| crystal | space group | case | functional | remark | result | observed |
|---|---|---|---|---|---|---|
| LuTaO4 | P2/c | +0.75% uniaxial strain along [100] | PBE | - | mean transverse strain -0.365 % | - |
| alpha-GeTe | - | (11-20) in-plane biaxial strain of -1.5% | PBE | - | calculated smallest direct gap 0.673 eV | - |
| zinc-blende InP | F-43m | +3% biaxial strain in the (001) plane | PBE+D3(BJ) | - | calculated band gap 0.23 eV | unstrained InP (F-43m): band gap = 1.29 eV (298 K) |
| ZnCdBi4Se8 | C2, #5 | - | PBE | doubtful: it includes the strain energy of another functional's geometry | formation energy -0.29 eV/atom | - |
| InGaAsSb | Pmm2, #25 | [100] axis strained uniaxially by +2.4% | PBEsol | - | energy relative to the unstrained cell 3.555 meV/atom; uniaxial stress, positive in tension 1.611 GPa | - |
| Na2TaNbO6 | P4/mmm, #123 | - | RPBE | doubtful | mean electron effective mass 0.41 m_e | - |
| Bi5Sb3 | R3m, #160 | - | r2SCAN+rVV10 | - | bulk modulus 38 GPa | - |
| Pb2HfSnO6 | I4mm, #107 | - | mBJ | - | hole mass (harmonic mean over directions) 0.793 m_e | - |
| HfZrO4 | Pc | -2.4% biaxial strain in the (001) plane, other dimensions held | r2SCAN | - | hole mass (harmonic mean over directions) 1.658 m_e; energy relative to the unstrained cell 22.46 meV/atom; mean in-plane stress, positive in tension -13.04 GPa | - |
| BiNbO4 | Cmmm, #65 | - | PBEsol | - | volume 14.0 Å³/atom | BiNbO4 (P-1): volume = 13.55 Å³/atom (diffraction) |
| TiS2 | - | sheet, on the lattice of ZrS2 | PET-OMAD-S (machine-learned potential) | - | lowest optical phonon at the zone centre (negative if imaginary) -41.81 cm⁻¹ | - |
| InScN2 | P3m1, #156 | - | PBE | - | volume 15.3 Å³/atom | - |